Simulation summary

CaMn2Bi2 (P21/m)
functional: LDA
remark: not the ground state
density of states within about 0.2 eV of the Fermi level: 0.657 states/eV per atom
spin polarisation near the Fermi level: -20.57 %
largest spin moment on one atom: 3.808 μB
measured: CaMn2Bi2 (trigonal CaAl2Si2-type, P-3m1): ordered moment = 3.85 μB (for Mn, neutron diffraction)

Se₂Te₃Zn₅ (Imm2)
functional: Stillinger-Weber (force field)
remark: without LO-TO splitting
highest zone-center phonon: 318 cm-1

MoSi₈Ti₆W (Cmmm)
functional: r²SCAN
formation energy: -0.4 eV/atom

BeS₃TeZn₃ (R3m)
functional: GGA-PBEsol
density: 4.483 g/cm³
mean distance to the nearest neighbour: 2.249 Å
lattice constant a: 7.634 Å
lattice constant c: 9.445 Å
mean distance from Te to its 4 nearest neighbours: 2.496 Å
mean distance from S to its 4 nearest neighbours: 2.303 Å

Mo₂NbV₆(1 0 0) (C2/m), 9.1-Å-thick slab
functional: HSE
remark: doubtful: it includes the strain energy of another functional's geometry
surface energy: 2.9 J/m2

CuGaO₃SSr₂(1 0 0) (P4/nmm), 5.8-Å-thick slab
functional: r2SCAN+D4
remark: doubtful: it includes the strain energy of another functional's geometry
surface energy: 1.1 J/m2

Cd₂Hg₂S₅Zn (I4̄m2)
functional: HSEsol
calculated smallest direct gap: 1.375 eV

Al₄ScY₅(1 1 0) (P4/mmm), 5.0-Å-thick slab
functional: GGA-PBEsol
work function: 3.1 eV

Hf3GeCN (P-3m1), O substituting for N, 25% O
functional: r²SCAN
lattice constant a: 3.249 Å
lattice constant c: 18.83 Å
mean distance from the doped site to its 6 nearest neighbours: 2.329 Å
change in volume per atom: 0.250 %

Hf3Nb3B4 (Amm2)
functional: SCAN
remark: doubtful: it includes the strain energy of another functional's geometry
formation energy: -0.6 eV/atom

H₄Li₃Rh (Cmcm)
functional: PBEsol0
calculated widest gap near the Fermi level: 1.738 eV
calculated gap between filled and empty levels: 1.738 eV

Fr2ZnF5 (P4/mmm)
functional: SCAN+rVV10
density of states within about 0.4 eV of the Fermi level: 0.590 states/eV per atom